Calculated properties

Ca<sub>2</sub>Zn<sub>3</sub>O<sub>5</sub> (space group R-3m) | hybrid DFT (HSE06) | computed smallest direct gap 3.862 eV
LiAsSe<sub>2</sub> (space group R3m) | PBE0 | computed smallest direct gap 2.415 eV [observed: LiAsSe2 (Cc): band gap 1.06 eV (powder)]
Ba<sub>2</sub>CdH<sub>6</sub> (space group P-3m1), in the Ba<sub>2</sub>MgH<sub>6</sub> lattice | hybrid DFT (HSE06) | computed smallest direct gap 2.449 eV
Cu<sub>2</sub>HgO<sub>4</sub> (space group I4<sub>1</sub>/amd) | B3LYP+SOC | computed smallest direct gap 2.811 eV
YInAl<sub>2</sub>N<sub>4</sub> (space group I-4), (001) in-plane biaxial strain of +4.5%, no out-of-plane cell relaxation | hybrid DFT (HSE06) | computed smallest direct gap 2.753 eV | energy relative to the unstrained cell 55.41 meV/atom | mean in-plane stress, positive in tension 13.91 GPa
AlTe (space group R-3m) | MN12-SX | computed smallest direct gap 2.523 eV
RbBiTe2 (space group R-3m) | WC | computed smallest direct gap 1.226 eV
anatase TiO<sub>2</sub>, under biaxial strain of +2% in the (100) plane | r²SCAN0 | computed smallest direct gap 5.026 eV [observed: unstrained TiO2 (anatase, I41/amd): smallest direct gap 3.5 eV]
Ca2SeTe (space group P4/mmm) | LAK | computed smallest direct gap 2.405 eV
ZnHg3S3Se (space group R3m) | r²SCAN50+SOC | computed smallest direct gap 2.506 eV
Ga<sub>2</sub>AlP<sub>2</sub>As (space group I-4m2), under an applied pressure of 3 GPa | WC | computed smallest direct gap 1.457 eV
AgCuAl2Te4 (space group I-4) | GW (G₀W₀@HSE06) | computed smallest direct gap 2.290 eV
rocksaline MgMoN<sub>2</sub>, under an applied pressure of 12 GPa | B3PW91 | computed smallest direct gap 2.809 eV
berndtite (SnS<sub>2</sub>) (space group P-3m1), [0001]–[11-20] shear strain: +2.25% | DFT (LDA) | computed smallest direct gap 1.757 eV [observed: unstrained SnS2 (P-3m1): smallest direct gap 2.88 eV (optical measurement)]
ScInAl2N4 (space group R-3m), at 7.5 GPa | DD-RSH-CAM | computed smallest direct gap 4.086 eV
CaTe (space group P6<sub>3</sub>/mmc) | hybrid DFT (HSE06) | computed smallest direct gap 2.876 eV
Sb<sub>2</sub>OSe<sub>2</sub> (space group C2/m) | HSE06+D3(BJ) | computed smallest direct gap 1.319 eV | shear modulus (Hill average) 27.10 GPa | Young's modulus (Hill average) 65.40 GPa | Poisson's ratio (Hill average) 0.206
CaCuTeF (space group P4/nmm), under biaxial strain of -1.5% in the (001) plane | vdW-DF3-opt2 | computed smallest direct gap 1.803 eV
ordered YSc<sub>0.5</sub>In<sub>0.5</sub>N<sub>2</sub> (space group Cmmm), under an applied pressure of 8 GPa | DFT-PBEsol | computed smallest direct gap 0.703 eV
ordered Sc<sub>0.25</sub>In<sub>0.5</sub>Ga<sub>0.25</sub>N (space group P3m1) | rev-vdW-DF2 | computed smallest direct gap 0.876 eV
ordered Mg<sub>0.2</sub>Cd<sub>0.2</sub>Zn<sub>0.6</sub>Te (space group R3m) | DFT (r2SCAN) | computed smallest direct gap 1.598 eV
ZrS<sub>2</sub> (space group R-3m), in the ZrSe<sub>2</sub> lattice | optB88-vdW | computed smallest direct gap 1.686 eV
Cu<sub>2</sub>CdTiS<sub>4</sub> (space group I-42m) | DFT (LDA) | computed smallest direct gap 0.801 eV
LiGaTe<sub>2</sub> (space group P3m1) | TASK | computed smallest direct gap 1.089 eV [observed: LiGaTe2 (chalcopyrite, I-42d): band gap 2.31 eV]